DFT results

SbGaAlN3 (Cc, monoclinic) / vdW-DF2 / formation enthalpy: -0.52 eV atom⁻¹
ordered Si0.75Sn0.25 (P-4m2, tetragonal), -1.6% biaxial strain in the (001) plane / LDA / atomic volume: 22.3 Å³ per atom
Ga3AlN4 (Amm2), +1% uniaxial strain along [010] / PBEsol / maximum first-shell Al–neighbour separation r_max: 1.907 Å / average Poisson strain: -0.258 %
NaLiMn2O4 (P2), -2% uniaxial strain along [001] / PBEsol / atomic volume: 9.8 Å³ per atom
PtPdSi2 (Pmc21, orthorhombic), +3% biaxial strain in the (001) plane, other dimensions held / PBEsol / DOS near E_F (about ±0.2 eV): 0.268 states/eV per atom / ⟨σ_∥⟩ (tension positive): 10.39 GPa
SnIn2Se2Te2, free-standing 2D crystal / HSE06 (remark: doubtful: this k-mesh is coarse for a metal) / vacuum work function: 5.33 eV
PbHfNAs (P3m1) / rev-vdW-DF2 / atomic volume: 21.9 Å³ per atom
LiMg14SbO16 (P4/mmm), -1.5% biaxial strain in the (110) plane / PBEsol / total energy per atom referenced to zero strain: 5.111 meV per atom / ⟨σ_∥⟩ (tension positive): -5.370 GPa
pseudobrookite MgTi2O5, at 6 GPa / r2SCAN / calculated energy gap: 3.35 eV; vs measured: MgTi2O5 (Cmcm) at ambient pressure: band gap = 3.6 eV (298 K)
Hg2AsBr (R3m, rhombohedral) / PBE+D3(BJ) / lowest ω_opt(Γ) (< 0 if imaginary): 13.98 cm^-1
Sc5InN6 (C2/m, monoclinic) / PBEsol / atomic volume: 11.4 Å³ per atom
Ag3AsS3 (C2/c, monoclinic), -3% uniaxial strain along [001] / HSE06@PBE / calculated energy gap: 2.62 eV; vs measured: unstrained Ag3AsS3 (proustite, R3c): band gap = 1.85 eV (powder, diffuse reflectance spectroscopy)
ordered Mg0.5Zn0.5Se (R-3m, rhombohedral), +1% uniaxial strain along [0001] / PBE (remark: without LO-TO splitting) / highest optical phonon frequency at Γ: 257 cm^-1
wurtzite CdS (P63mc) / HSE06 / calculated minimum direct band gap: 2.307 eV; vs measured: band gap = 2.4 eV (greenockite)
Mg2HgSeTe2 (I-4m2, tetragonal), on the lattice of Cd2HgSeTe2 / TASK / calculated minimum direct band gap: 1.950 eV
Hf4Zr3Sn (Pmm2, orthorhombic), -1.5% uniaxial strain along [010] / LDA / atomic volume: 20.9 Å³ per atom
ordered GeS0.5Se0.5, free-standing 2D crystal / LDA / IP: 4.48 eV
MgSeO4 (Cmcm, orthorhombic) / CHGNet 0.3.0 (machine-learned potential) (remark: without LO-TO splitting) / highest optical phonon frequency at Γ: 839 cm^-1
FeCoPdNi (Pmmm, orthorhombic), -1.5% uniaxial strain along [010] / EAM (force field) / atomic volume: 12.3 Å³ per atom
Sn2GeSiO8 (Pmmm, orthorhombic), +1% biaxial strain in the (100) plane / PBE / electron effective mass m*: 0.19 m₀
delta-WN (P-6m2, hexagonal) / r2SCAN / atomic volume: 10.2 Å³ per atom; vs measured: volume = 10.23 Å³/atom (diffraction)
wurtzite InSb (P63mc, hexagonal), -1% biaxial strain in the (0001) plane / AM05 / lowest ω_opt(Γ) (< 0 if imaginary): 31.24 cm^-1
PrNi2B2C (I4/mmm, tetragonal), +2.4% biaxial strain in the (110) plane / PBEsol / ⟨σ_∥⟩ (tension positive): 7.715 GPa
2H beta-GaSe / HSE06@PBE / calculated minimum direct band gap: 1.600 eV; vs measured: smallest direct gap = 1.97 eV (powder, diffuse reflectance)